NiAs-type SnCu, (10$\bar{1}$0) face, film 3.6 angstroms in thickness | GGA-PBEsol | surface energy: 0.82 J/m2
ordered Al$_{1.5}$Ga$_{0.5}$O$_{3}$ (R3, No. 146), substitutional scandium impurity at the aluminum site (ScAl) (site 3 of 3), 1 out of 12 | GGA-PBEsol | theoretical widest gap near the Fermi level: 4.649 eV | theoretical gap between filled and empty levels: 4.649 eV; vs experiment: Al1.5Ga0.5O3 (alloy, R-3c): band gap = 7.88 eV (film, XPS energy-loss onset)
Mg1 O3 Zn2 (P6$_{3}$mc, No. 186), neutral zinc-on-magnesium antisite defect (ZnMg), pure-element reservoirs, 48-atom supercell | GGA-PBE (remark: doubtful: it includes the strain energy of another functional's geometry) | formation energy: 2.46 eV
3R-MoSSe (R3m), sheet, 1 layer | PBE+D3(BJ) | formation energy: -0.74 eV/atom
Al1 As2 Ga1 In2 Sb2 (Pmm2, No. 25) | PET-MAD-S 1.6 (machine-learned potential) | shear modulus (Hill average): 27.22 GPa | Young's modulus (Hill average): 69.60 GPa | highest zone-centre vibration of the computed cell: 324.1 cm⁻¹ | energy of mixing from In3GaAs2Sb2 and Al3GaAs2Sb2 in the Pmm2 structure: 6.737 meV/atom | Poisson's ratio (Hill average): 0.279 | Vickers hardness (empirical estimate): 4.110 GPa
Ge1 Mg2 P6 Si2 Zn1 (Cm, No. 8) | r²SCAN (remark: doubtful: the average over energy may be far from the value at the Fermi level itself, and can even change the other way) | density of states within about 0.4 eV of the Fermi level: 0.171 states/eV per atom
L12 TiZn3 (Pm-3m), (111) surface, 13.4 Å film | RPBE (remark: doubtful: it includes the strain energy of another functional's geometry) | surface energy: 1.57 J/m2
S1 Se1 W1 (Cm, No. 8), ultrathin sheet, 1 monolayer | GGA-PBE (remark: doubtful) | electron affinity: 3.80 eV
Si1 Ti1 (Cmmm, No. 65), (0 1 0) face, film 6.3 angstroms in thickness | GGA-PBE | mean distance to the nearest neighbour: 2.635 Å | distance between the film's outermost nuclei: 4.187 Å | shortest distance between two atoms: 2.634 Å
Li2 N4 Nb1 Ta1 (C2/m, No. 12), (0 1 0) face, film 7.6 angstroms in thickness | LDA | mean distance to the nearest neighbour: 2.012 Å | distance between the film's outermost nuclei: 6.064 Å | shortest distance between two atoms: 1.935 Å
alpha-MgCl$_{2}$ (R$\bar{3}$m, No. 166), neutral lithium at an interstitial site (Li$_\text{i}$), 36-atom cell, Mg-rich growth conditions | PBEsol+D3(BJ) (remark: doubtful: it includes the strain energy of another functional's geometry) | formation energy: 1.40 eV
Hf2 S3 Se1 Si4 Zr2 (I4mm, No. 107) | GGA-PBE | highest zone-centre vibration of the computed cell: 400.2 cm⁻¹ | energy of mixing from HfZrSi2S2 and HfZrSi2Se2 in the P4mm structure: 11.21 meV/atom
scheelite SrWO4 (I41/a), (001) surface, 5.9 Å film | LDA | ionization energy: 7.03 eV
C1 N1 Nb1 V1 (P3m1, No. 156) | PET-OMat-S (machine-learned potential) | formation energy: -0.68 eV/atom
ZnTe (F-43m), (110) surface, 10.7 Å film | r2SCAN+D3(BJ) | theoretical smallest direct gap: 2.277 eV; vs experiment: bulk ZnTe (F-43m): band gap = 2.39 eV (2 K)
In4Ga3AlN8 (Cm) | PBEsol0 | theoretical widest gap near the Fermi level: 2.352 eV | theoretical gap between filled and empty levels: 2.352 eV
Mo3 Re1 S8 (Cm, No. 8) | optB86b-vdW (remark: doubtful: it includes the strain energy of another functional's geometry) | formation energy: -0.89 eV/atom
Co1 Fe1 Ni2 (Pmmm, No. 47), (1 1 0) face, film 4.0 angstroms in thickness | GGA-PBEsol | work function: 5.11 eV
Ge3 Ni1 Pt5 Si1 (Amm2, No. 38), substitutional antimony impurity at the germanium site (SbGe) (7-fold site), 1 out of 9 | LDA | density of states within about 0.4 eV of the Fermi level: 0.388 states/eV per atom
In1 N3 Sc2 (P$\bar{3}$m1, No. 164), (10$\bar{1}$0) face, film 11.2 angstroms in thickness | rev-vdW-DF2 | ionization energy: 3.94 eV
Ni1 O1 (P4$_{2}$/mmc, No. 131), (1 0 1) face, film 4.9 angstroms in thickness | PET-OMAD-S (machine-learned potential) | surface energy: 1.10 J/m2
bcc W, (1 1 1) face, film 5.5 angstroms in thickness | GGA-PBE | work function: 4.19 eV; vs experiment: work function = 4.6 eV ((111) face, clean substrate before CO adsorption)
Ag1 Cu2 Sn1 (P2$_{1}$/m, No. 11), (0 1 0) face, film 6.7 angstroms in thickness | GGA-PBE | theoretical band gap: 0.00 eV
In3 N4 Tl1 (P3m1, No. 156), substitutional mercury impurity at the indium site (HgIn) (site 2 of 3), 1 out of 12 | HSE06 (remark: doubtful) | net spin moment of the cell: 0.000 μB | largest spin moment on one atom: 0.000 μB
PtRuPd2Ni2Si3 (Amm2) | MACE-MPA-0 (machine-learned potential) | volume: 13.2 Å³/atom
Al1 Ga1 In1 O6 Sc1 (R3, No. 146) | HSE06 | theoretical band gap: 4.77 eV
InGa2Sb3 (P3m1), As substituting for Sb (next to 3 Ga and 1 In), 1 in 12 | GGA-PBE | substitution energy: -0.08 eV
K2TaNbO6 (P4/mmm), neutral H interstitial, 30-atom cell | GGA-PBEsol | largest shift of a host atom: 0.184 Å
Sc5InAlN7 (Cm) | LDA | theoretical widest gap near the Fermi level: 0.689 eV | theoretical gap between filled and empty levels: 0.689 eV
B2 CoFe (Pm$\bar{3}$m, No. 221), neutral vacancy on the iron sublattice (VFe), 32-atom cell, Fe-rich growth conditions | MACE-MPA-0 (machine-learned potential) | formation energy: 1.98 eV
tetragonal scheelite BiVO4 (I41/a) | GGA-PBEsol | volume: 12.6 Å³/atom; vs experiment: BiVO4 (Pbcn): volume = 13.51 Å³/atom (diffraction)
Ga1 In1 Se1 Te1 (R3m, No. 160), ultrathin sheet, N = 4 layers | PBE+D3(BJ) | mean distance to the nearest neighbour: 2.635 Å | height between the outermost atoms: 30.02 Å | mean spacing of the layers: 8.265 Å